Sr2CaO3 (Fddd); r2SCAN+rVV10; compression modulus: 103 GPa
monoclinic Na4RuIr3Ge4 (No. 6); DFT-r2SCAN; mass per unit volume: 8.44 g/cm³; formation energy with respect to competing phases: 95 meV per atom; atomization energy per atom: 4.23 eV/atom; N(E_F): 0.29 per eV per atom
monoclinic Li3Ag14IBr18 (No. 8); r2SCAN+D4; volume per atom: 28.5 Å³/atom
tetragonal Ca3Pt2 (No. 127); DFT-r2SCAN; modulus of rigidity (G): 29 GPa; Young modulus: 75 GPa
rhombohedral HgBe3I6 (No. 148), (10-11) face; r2SCAN+rVV10; surface energy γ: 0.21 J/m²
Na2Mg5HfTa4Ru4 (P4mm); DFT-r2SCAN; equilibrium crystal shape (ECS) flatness: 5.08; weighted surface energy of the Wulff shape: 0.65 J/m²; E_f of a 5 nm nanoparticle: -0.105 eV/atom; Wadell sphericity of the Wulff polyhedron: 0.61
tetragonal KBa3Sn2TaO10 (No. 123); DFT-r2SCAN; total magnetic moment per atom: 0.00 μB per atom
triclinic SrLa5ZnW2O13Cl5 (No. 2); r2SCAN+rVV10; mass per unit volume: 6.38 g/cm³; formation energy with respect to competing phases: 66 meV per atom; atomization energy per atom: 6.24 eV/atom
monoclinic Ag7Bi8As9 (No. 6); r2SCAN+rVV10; volume per atom: 24.4 Å³/atom
Sr3Sc2Si3O12 (Ia-3d); DFT-r2SCAN; mass per unit volume: 4.23 g/cm³; formation energy with respect to competing phases: 4 meV per atom; atomization energy per atom: 6.47 eV/atom
MgCu2-type ZrFe2; DFT-r2SCAN; modulus of rigidity (G): 85 GPa; Young modulus: 210 GPa [experiment: shear modulus = 75.6 GPa (longitudinal and transverse sound velocities), Young's modulus = 186 GPa (polycrystal, sound velocities)]
monoclinic Hg4Ti6Ta4O25 (No. 3), (31-1) face; r2SCAN+U; surface energy γ: 0.89 J/m²